Computed values

1. paramontroseite vanadium dioxide: HSE06 largest spin moment on one atom 0.816 μB
2. Mn3NbZn8 (P3m1), at 15 GPa: LDA (remark: doubtful: the result may owe much to the strain of another method's geometry) largest spin moment on one atom 3.343 μB
3. K<sub>2</sub>MoOCl<sub>5</sub> (potassium oxopentachloromolybdate(V)) (#107), -2% [100] uniaxial strain: HSE06 largest spin moment on one atom 0.903 μB
4. CoMn<sub>2</sub>TiO<sub>6</sub> (#146): HSE06 largest spin moment on one atom 4.311 μB
5. FePd<sub>4</sub> (#87), up-up-down magnetic order: v2-sregTM largest spin moment on one atom 3.313 μB
6. BaFeSbO6 (P312), spins ferromagnetic: HSE06 largest spin moment on one atom 2.860 μB
7. Ca<sub>2</sub>OsBiO<sub>6</sub> (#148): LAK (remark: doubtful: the run may have ended in a false, metastable or unconverged electronic or spin state) largest spin moment on one atom 0.000 μB
8. Sr<sub>3</sub>MgFe<sub>2</sub>O<sub>9</sub> (#164), -1.5% (0001) biaxial strain: r2SCAN largest spin moment on one atom 2.447 μB, energy relative to the unstrained cell 5.788 meV/atom, mean in-plane stress, positive in tension -5.271 GPa
9. La<sub>2</sub>NiSnO<sub>6</sub> (#123): HSE03 (remark: doubtful) largest spin moment on one atom 1.704 μB
10. cubic SrVO3 (Pm-3m): PBEsol (remark: doubtful) largest spin moment on one atom 0.254 μB
11. AgBr6K2Mn (C2/m, No. 12), antiferromagnetic order between adjacent (010) planes: PBEsol largest spin moment on one atom 3.726 μB, energy relative to the ferromagnetic start 80.67 meV per Mn atom
12. RbFeF6 (R-3m), spins up-up-down: r2SCAN largest spin moment on one atom 2.466 μB, energy relative to the parallel start -0.649 meV per Fe atom
13. Li<sub>2</sub>PbMnCl<sub>6</sub> (#2), up-up-down magnetic order: LDA largest spin moment on one atom 4.329 μB, energy relative to the parallel start -5.984 meV per Mn atom
14. Ag3Ni2F7 (I4/mmm), at 16 GPa: BEEF-vdW largest spin moment on one atom 1.716 μB
15. AlCoO6Sr (P-31c, No. 163), constrained to the SrCoGaO6 lattice: HSE06 largest spin moment on one atom 0.548 μB
16. LaMnSbO<sub>6</sub> (#149), pressure: 9 GPa: LMBJ largest spin moment on one atom 2.544 μB
17. Mn<sub>3</sub>Ga<sub>2</sub>VO<sub>8</sub> (#12): PBE+U largest spin moment on one atom 4.580 μB
18. Rb4MoS4 (P-43m), +3.6% shear strain between [110] and [001]: WC largest spin moment on one atom 1.415 μB
19. NaCuMnSe2 (Cm): PBEsol largest spin moment on one atom 3.815 μB
20. La<sub>5</sub>CoPb<sub>3</sub> (#193): PBE largest spin moment on one atom 0.000 μB
21. Pd<sub>3</sub>Co<sub>2</sub>In<sub>2</sub> (#12): PBEsol+SOC largest spin moment on one atom 1.535 μB, largest orbital moment on one atom, in size 0.091 μB
22. Ba<sub>2</sub>FeTaO<sub>6</sub> (barium iron tantalate) (#123): HSE12s (remark: not the ground state) largest spin moment on one atom 4.344 μB
23. Rb2FeSe2O6 (R-3m): HSE06 largest spin moment on one atom 3.695 μB
24. HMnOI (Cmc21): PBEsol+U (remark: doubtful: differences from other cells or methods may come from unequal k-meshes, smearings or other settings) largest spin moment on one atom 4.757 μB
25. CuC4N6 (P42/mnm), on the lattice of MnC4N6: LDA largest spin moment on one atom 0.585 μB; vs expt.: unstrained CuC4N6 (Pnnm): ordered moment 1.05 μB (powder, for Cu)
26. Sr<sub>2</sub>NdRuO<sub>6</sub> (#225): r2SCAN (remark: doubtful) largest spin moment on one atom 2.553 μB
27. Cu<sub>3</sub>Sn<sub>4</sub>GeO<sub>8</sub> (#6), pressure: 3 GPa: HSE06 largest spin moment on one atom 0.574 μB
28. Ba<sub>3</sub>IrO<sub>6</sub> (#12), -2.4% (010) biaxial strain: PBEsol (remark: doubtful: two programs disagree under PBEsol) largest spin moment on one atom 1.489 μB, energy relative to the unstrained cell 10.37 meV/atom
29. GdSH (#129), pressure: 2 GPa: r2SCAN+SOC largest spin moment on one atom 6.738 μB, largest orbital moment on one atom, in size 0.005 μB
30. Ag2MnGeS4 (I-4), spins parallel: HSE06 largest spin moment on one atom 4.391 μB
31. KGdSSe (#160): LC-ωPBE largest spin moment on one atom 6.825 μB
32. BaMnOsO<sub>6</sub> (#149): TASK largest spin moment on one atom 3.085 μB